Computed values

* CdSiN2 (space group P3m1): PET-OMAD-S (machine-learned potential) (remark: without LO-TO splitting) highest Γ-point phonon frequency 1064 1/cm
* monoclinic Nb1 O4 Y1 (space group #14): SevenNet-l3i5 (machine-learned potential) cell volume per atom 14 Å³ per atom; vs experiment: Nb1 O4 Y1 (C2/c): volume 12.36 Å³/atom (diffraction)